{"compound": "Ge4Si3C", "space_group": "R3m", "method": "r2SCAN meta-GGA", "DOS near EF (about ±0.2 eV) [states/eV per atom]": 0.065}
{"compound": "IrCuAl₂", "system": "(110) surface slab, approx. thickness 8 Å, Pt instead of the outermost Al", "method": "DFT (PBEsol)", "DOS near EF (about ±0.2 eV) [states/eV per atom]": 0.646}
{"compound": "La4MgOS6", "space_group": "P63mc", "method": "PBE+D3", "computed largest eigenvalue gap in the neighborhood of the Fermi level [eV]": 2.874, "computed energy gap between occupied and unoccupied states [eV]": 2.874}
{"compound": "TiSi", "space_group": "Cmmm, no. 65", "system": "neutral point defect V_Ti, supercell of 32 atoms, under silicon-rich conditions", "method": "DFT-LDA", "remark": "doubtful: it includes the strain energy of another functional's geometry", "E_form [eV]": 0.56}
{"compound": "Mg3Cd", "space_group": "P63/mmc", "system": "(0001) surface, 5.1 Å film", "method": "DFT (PBE)", "DOS near EF (about ±0.2 eV) [states/eV per atom]": 0.413}
{"compound": "HgCd₂S₂Se (11-20) surface", "space_group": "P3m1, no. 156", "system": "8.5 Å thick", "method": "Stillinger-Weber (force field)", "surface energy per unit area [J/m^2]": 0.77}
{"compound": "AgCu₅Sn₂", "space_group": "Pmm2, no. 25", "method": "MS2", "DOS near EF (about ±0.4 eV) [states/eV per atom]": 0.250}
{"compound": "SnSiO₄", "space_group": "Cmmm, no. 65", "method": "MACE-MPA-0 (machine-learned potential)", "heat of formation [eV/atom]": -2.18}
{"compound": "CsSnICl2", "space_group": "P4/mmm", "method": "DFT (PBEsol)", "V/N [Å3/atom]": 38.1}
{"compound": "CuZn", "space_group": "R-3m", "system": "(11-20) surface, 7.9 Å film", "method": "DFT (PBE)", "remark": "doubtful", "DOS near EF (about ±0.2 eV) [states/eV per atom]": 0.293}
{"compound": "In₆Se₅S", "space_group": "Cm, no. 8", "system": "2D form, 1 monolayer", "method": "PBE+D3(BJ)", "heat of formation [eV/atom]": -0.43}
{"compound": "otavite (CdCO₃)", "space_group": "R-3c, no. 167", "method": "DFT-LDA", "CBM effective mass [m0]": 0.60}
{"compound": "rock-salt HfN", "space_group": "Fm-3m", "system": "neutral N vacancy, 32-atom cell, N-rich", "method": "r2SCAN meta-GGA", "remark": "doubtful: it includes the strain energy of another functional's geometry", "E_form [eV]": 3.32}
{"compound": "Ga₂AlAs₃ (010) surface", "space_group": "Imm2, no. 44", "system": "18.1 Å thick", "method": "r2SCAN meta-GGA", "conduction band minimum below the vacuum level [eV]": 4.16}
{"compound": "B-Ta₂O₅ (001) surface", "system": "8.0 Å thick", "method": "HSE06@PBE", "conduction band minimum below the vacuum level [eV]": 4.64, "experimental value": "Ta2O5 (phase not stated): electron affinity = 3.3 eV"}
{"compound": "L11 NiCu (11-20) surface", "space_group": "R-3m, no. 166", "system": "6.3 Å thick", "method": "DFT (PBE)", "surface energy per unit area [J/m^2]": 1.98}
{"compound": "AlBAs₂", "system": "(11-20) surface slab, ~9 Å slab cut parallel to the {110} planes of the cubic parent structure", "method": "DFT (PBE)", "conduction band minimum below the vacuum level [eV]": 4.49}
{"compound": "D022 ZrAl₃ (100) surface", "system": "5.9 Å thick", "method": "r2SCAN meta-GGA", "work function Φ [eV]": 4.19, "experimental value": "ZrAl3 (phase not stated): work function = 3.31 eV (1400 K, approximate)"}
{"compound": "Sb2Se3", "space_group": "Pnma", "system": "sheet, 1 layer", "method": "PBE+D3(BJ)", "cleaving energy [J/m^2]": 0.55}
{"compound": "w-BN", "space_group": "P63mc", "system": "Hg substituting for B, 1 in 18", "method": "PBE+D3", "total spin magnetic moment of the cell [μB]": 0.999, "maximum local spin moment [μB]": 0.153}
{"compound": "SnSiGe₂ (100) surface", "space_group": "C2/m, no. 12", "system": "d_slab = 13.7 Å, hydrogen termination", "method": "DFT-LDA", "remark": "doubtful: it includes the strain energy of another functional's geometry", "excess energy per unit surface area vs. the bulk and free H₂ molecules [J/m^2]": 0.179}
{"compound": "CaCdC2O6", "space_group": "R-3", "method": "DFT (PBEsol)", "ω_max(Γ) of the simulation cell [cm^-1]": 1409, "ΔH_mix relative to CaCO₃ (R-3c) and CdCO₃ (R-3c) [meV/atom]": -0.700}
{"compound": "cubic KMnF₃", "system": "point defect Fe_Mn, site fraction 1/8", "method": "DFT (PBEsol)", "total spin magnetic moment of the cell [μB]": 1, "maximum local spin moment [μB]": 4.366}
{"compound": "Mo₂S₂SeTe", "system": "point defect Fe_Mo (next to 3 S, 2 Se and 1 Te) in a sheet, 12.5% Fe substitution", "method": "DFT (PBE)", "remark": "doubtful", "ionization energy [eV]": 4.19}
{"compound": "α-Rh₂O₃ (0001) surface", "system": "7.0 Å thick", "method": "RPBE", "remark": "doubtful: it includes the strain energy of another functional's geometry", "surface energy per unit area [J/m^2]": 0.92}
{"compound": "BiSbO₄", "space_group": "Cmmm, no. 65", "method": "DFT (PBE)", "lattice parameter along the a axis [angstrom]": 7.195, "lattice parameter b [angstrom]": 7.434, "unit-cell parameter c [angstrom]": 3.310, "crystal density [g cm⁻³]": 7.406, "average distance from each atom to its closest neighbor [angstrom]": 2.073, "shortest interatomic contact [angstrom]": 1.973}
{"compound": "TaWSe₄", "space_group": "C2/m, no. 12", "method": "PBE+D3(BJ)", "V/N [Å3/atom]": 20.5}
{"compound": "SmMn2Si2", "space_group": "I4/mmm", "system": "Mo substituting for Mn, under -3% of biaxial strain in the (001) plane (on the ordered crystal's own axes), 10% Mo", "method": "DFT (PBEsol)", "total spin magnetic moment of the cell [μB]": 42.2, "maximum local spin moment [μB]": 5.348}
{"compound": "β-PbO", "method": "rev-vdW-DF2", "computed energy gap [eV]": 2.02, "experimental value": "band gap = 2.7 eV (β-PbO massicot, orthorhombic)"}
{"compound": "HfTi₄N₅ (001) surface", "space_group": "Immm, no. 71", "system": "7.6 Å thick", "method": "DFT (PBE)", "average distance from each atom to its closest neighbor [angstrom]": 2.033, "film thickness t from the outermost nuclear positions [angstrom]": 6.067, "shortest interatomic contact [angstrom]": 1.996}
{"compound": "TaMoCN", "space_group": "P3m1", "system": "(11-20) surface, 8.8 Å film", "method": "r2SCAN meta-GGA", "work function Φ [eV]": 3.86}
{"compound": "Mo₂S₃Se", "space_group": "P3m1, no. 156", "system": "point defect P_S (site 3 of 3), site fraction 1/12", "method": "optB86b-vdW", "computed largest eigenvalue gap in the neighborhood of the Fermi level [eV]": 0.458, "computed energy gap between occupied and unoccupied states [eV]": 0.000, "experimental value": "Mo2S3Se (alloy, P63/mmc): optical gap = 1.79 eV (1 layer, photoluminescence)"}